First-principles data

crystal	space group	case	method	remark	result	measured
BaPd2P2	P4/mmm	at 2 GPa	GGA-PBEsol	-	V/N 19.5 Å³ per atom	-
Ga2B2N3As	Pmm2	-	GLLB-SC	doubtful	CBM effective mass 0.40 mₑ	-
In2CdMnCl6	R3	-	MACE-MPA-0 (machine-learned potential)	doubtful: it relaxed to a cell whose proportions differ from the given one's by over 8%; without LO-TO splitting	top zone-centre optical mode 223 cm-1	-
MgZnO2	No. 156	under uniaxial strain of +1.5% in the [11-20] direction	GGA-PBEsol	-	energy relative to the unstrained structure 0.941 meV atom⁻¹; uniaxial stress (tension positive) 1.771 GPa	-
Y2Sc3In2N7	No. 44	-	PW91	doubtful: it includes the strain energy of another functional's geometry	formation energy from the elements -1.22 eV atom⁻¹	-
KYCdN2	No. 115	-	GGA-PBEsol	-	V/N 21.8 Å³ per atom	-
TiSiO4	No. 65	-	GW (G₀W₀@PBE)	-	calculated lowest direct bandgap 2.712 eV	-
CoRu2Ni	No. 187	-	GGA-PBE	-	electronic density of states near the Fermi level (within about 0.2 eV) 1.102 states/eV per atom; mean Fermi speed 3.385 10⁵ m/s; electron spin polarization in an energy window around EF 6.71 %; maximum site-projected spin moment 1.081 μ_B; direction-averaged Drude plasma frequency 6.102 eV; in-plane Drude plasma frequency 6.840 eV	-
InAl3N4	No. 8	uniaxial [010] strain of +3%, laterally clamped	PET-MAD-S 1.6 (machine-learned potential)	-	energy relative to the unstrained structure 11.02 meV atom⁻¹; uniaxial stress (tension positive) 9.825 GPa	-
InS	-	free-standing 2D crystal, uniaxial ΔL/L0 = -1.6% along the in-plane direction orthogonal to a shortest lattice vector	PBE+D2	-	calculated lowest direct bandgap 1.878 eV	-
rock salt CaS	No. 225	-	r²SCAN	-	unit-cell parameter a 5.705 Å; ρ 2.581 g/cm3; average nearest-neighbour interatomic distance 2.852 Å	a = 5.68 Å (cF8), density = 2.59 g/cm³ (cubic, 298 K)
Cd3CoSe2S2	No. 38	magnetic ordering: ferromagnetic	RPBE	-	V/N 26.7 Å³ per atom	-
Mo3S5Te	-	free-standing 2D crystal, biaxial in-plane strain ε = +1%	GGA-PBE	-	directionally averaged hole effective mass (harmonic mean) 3.196 mₑ; energy relative to the unstrained structure 2.399 meV atom⁻¹; mean normal membrane stress (tension positive) 1.424 N/m	-
NbMo3S8	No. 25	under uniaxial strain of +1.5% in the [001] direction	r²SCAN+D3(BJ)	-	V/N 18.3 Å³ per atom	-
SiO2	P1	-2.4% biaxial strain in the (001) plane	PET-MAD-S 1.6 (machine-learned potential)	-	V/N 16.5 Å³ per atom	unstrained SiO2 (P1): volume = 14.74 Å³/atom (diffraction)
Sr2AlSbO6	No. 225	-	r²SCAN	-	V/N 11.7 Å³ per atom	-
WMo3S8	Pmm2	-	r²SCAN+rVV10	-	largest Mo–ligand distance in the first coordination shell 2.412 Å	-
Ga3AlP4	No. 115	-	GFN1-xTB (tight binding)	-	C44 47.02 GPa; Poisson's ratio (Hill) 0.274; empirically predicted hardness HV 5.583 GPa; polycrystalline longitudinal sound velocity 5.948 km/s; vt (polycrystal) 3.317 km/s; ΘD (elastic) 391.0 K	-
Pt3Se2Te4	No. 12	C2/m-ordered, unlike-pair fraction 39%	optB88-vdW	-	electronic density of states near the Fermi level (within about 0.2 eV) 0.342 states/eV per atom	-
Ag3Bi2SbTe6	No. 164	-	SevenNet-l3i5 (machine-learned potential)	-	V/N 29.6 Å³ per atom	-
Li2Ni2SbO6	No. 20	-	r²SCAN	-	calculated Eg sampled on the k-grid (possibly larger than the full-zone gap, set to 0 when less than 0.1 eV) 0.63 eV	-
YScAl2N4	No. 25	under uniaxial strain of -1.5% in the [100] direction	HSE06	-	calculated electronic band gap 1.77 eV	-
NiSi2	Fm-3m	+3% biaxial strain in the (110) plane	optB88-vdW	-	electronic density of states near the Fermi level (within about 0.2 eV) 0.310 states/eV per atom; mean Fermi speed 6.597 10⁵ m/s	-
MnFeNi6	No. 225	-	r²SCAN	-	V/N 11.0 Å³ per atom	-